| Crystal | Space group | Case | Method | Remark | Result | measured |
|---|---|---|---|---|---|---|
| the gas-phase reaction V(nPr)4 → V(nPr)3 + nPr | - | - | a collision-limit estimate on ωB97M-V//PBE0-D3(BJ) | not checked against measurements | log10 of an upper bound on the high-pressure rate constant in s⁻¹ at 200 °C -0.4; log10 of an upper bound on the high-pressure rate constant in s⁻¹ at 300 °C 3.2; log10 of an upper bound on the high-pressure rate constant in s⁻¹ at 400 °C 5.7 | - |
| Re_Mo–V_S complex in free-standing monolayer 2H-MoS2 | - | - | hybrid DFT (HSE06) | a hybrid suits the metal reservoir poorly; not checked against measurements | formation energy when neutral (from hcp Re, bcc Mo and α-S) 3.85 eV | - |
| NH/W(110) | - | 1.14 nm² surface supercell | rev-vdW-DF2 | - | WF at 7.0 per nm² 3.23 eV; Δq_Bader per adsorbate (mean, negative for electron gain) at 7.0 nm⁻² -0.96 e; WF at 8.8 per nm² 2.93 eV; Δq_Bader per adsorbate (mean, negative for electron gain) at 8.8 nm⁻² -0.96 e; WF at 10.5 per nm² 2.79 eV; Δq_Bader per adsorbate (mean, negative for electron gain) at 10.5 nm⁻² -0.96 e | - |
| Mg3TiNi2 | Fd-3m | - | DFT (r2SCAN) | - | lattice parameter a 11.561 Å | a = 11.618 Å (X-ray powder diffraction) |